Simulation summary

formula & symmetry & functional & result & observed \\
\hline
K2Pd3S4 & Fddd & HSE06 & calculated least direct gap 2.30 eV; calculated band gap with spin-orbit coupling 2.20 eV & - \\
GeSc$_{2}$Te$_{4}$ & R$\bar{3}$m & HSE06 & calculated least direct gap 1.53 eV; calculated band gap with spin-orbit coupling 1.13 eV & - \\
BaNNb$_{3}$O$_{7}$ & Cm & HSE06 & calculated least direct gap 2.96 eV; calculated band gap with spin-orbit coupling 2.68 eV; density 5.08 g/cm³; energy above competing phases 72 meV/atom & - \\
Ba$_{3}$V$_{2}$O$_{8}$ (barium orthovanadate) & R$\bar{3}$m & HSE06 & calculated least direct gap 5.57 eV & band gap 3.57 eV (powder, UV-vis diffuse reflectance) \\
Br$_{4}$Cs$_{2}$Sr & I4/mmm & HSE06 & calculated least direct gap 5.42 eV & - \\
Cu$_{2}$GeMnSe$_{4}$ & I$\bar{4}$2m & r2SCAN & calculated least direct gap 0.42 eV & Cu2GeMnSe4 (Pmn21): band gap 1.48 eV \\
α-cristobalite gallium phosphate & - & r2SCAN & calculated least direct gap 5.36 eV & GaPO4 (P3121): band gap 7.1 eV \\
Ag$_{2}$BaF$_{6}$Hg & Cmmm & HSE06 & calculated least direct gap 2.12 eV; calculated band gap with spin-orbit coupling 2.07 eV & - \\
Ba2TiO4 & I4/mmm & HSE06 & calculated least direct gap 3.47 eV & - \\
Ag$_{3}$SbSe$_{3}$ & R3c & HSE06 & calculated least direct gap 1.73 eV & - \\
Cu$_{3}$PS$_{2}$Se$_{2}$ & Pmn2$_{1}$ & HSE06 & calculated least direct gap 1.79 eV; calculated band gap with spin-orbit coupling 1.77 eV; density 4.81 g/cm³; energy above competing phases 20 meV/atom & - \\
MgCdSe2 & P-4m2 & r2SCAN+rVV10 & calculated least direct gap 2.02 eV & - \\
zinc-blende Ge$_{0.5}$Si$_{0.5}$ & - & HSE06 & calculated least direct gap 2.50 eV; density 3.91 g/cm³; energy above competing phases 18 meV/atom & - \\
Ba$_{2}$Ge$_{2}$Se$_{5}$ & Pnma & r2SCANh & calculated least direct gap 2.29 eV; density 4.95 g/cm³; energy above competing phases -3 meV/atom & Ba2Ge2Se5 (orthorhombic): density 5.113 g/cm³ (calculated from X-ray cell) \\
ordered Sc$_{0.5}$Ga$_{0.5}$N & P3m1 & HSE06 & calculated least direct gap 3.71 eV; calculated band gap with spin-orbit coupling 3.70 eV & - \\
Ag$_{16}$AuCu$_{8}$O$_{32}$P$_{7}$ & P1 & HSE06 & calculated least direct gap 0.53 eV & - \\